Calculated properties

PBE run on tetragonal BaO2 (I4/mmm) finished: cell length a = 3.850 Å, lattice constant c = 6.966 Å, theoretical density = 5.447 g/cm^3, mean nearest-neighbour distance = 1.912 Å, smallest interatomic separation = 1.501 Å [measured: a = 3.78 Å (diffraction), density = 5.43 g/cm³ (tetragonal)]
PBE run on orthorhombic IrNiSi2 (Pmn21, #31), (1 0 0) facet, 5.2 Å slab finished: surface energy σ = 1.9 J/m²